First-principles data

Task: estimate the r2SCAN+rVV10 result for α-tetraphosphorus trisulfide diiodide.
Answer: cell volume per atom 28.9 Å3/atom
As measured, it has a volume of 28.89 Å³/atom (180 K, diffraction).

Q: What does r2SCAN give for Hf2Be17 (R-3m, rhombohedral)?
A: The elastic constant C11 is 340 GPa, the elastic constant C12 is 40.1 GPa, the elastic constant C13 is 21.0 GPa, the elastic constant C33 is 360 GPa, the elastic constant C44 is 158 GPa and the elastic constant C14 is -4.5 GPa.

Task: estimate the r2SCAN+U result for Ag2CuMnO4 (P2/m, monoclinic).
Answer: bulk modulus divided by modulus of rigidity 3.86, longitudinal acoustic velocity 5.20 km s⁻¹, transverse sound velocity 2.28 km s⁻¹, vm 2.58 km s⁻¹, Debye temperature 335 K and minimum lattice thermal conductivity κ_min 1.0 W/m·K

Task: estimate the r2SCAN+U result for layered perovskite dipotassium manganese tetrafluoride.
Answer: m*_DOS (electrons) 0.55 m_0, NC (300 K) 1e+19 cm⁻³, energy separation to the next conduction band of the same spin 1.63 eV, hole effective mass 35 m_0, hole DOS mass mdh 20 m_0 and NV (300 K) 2.2e+21 cm⁻³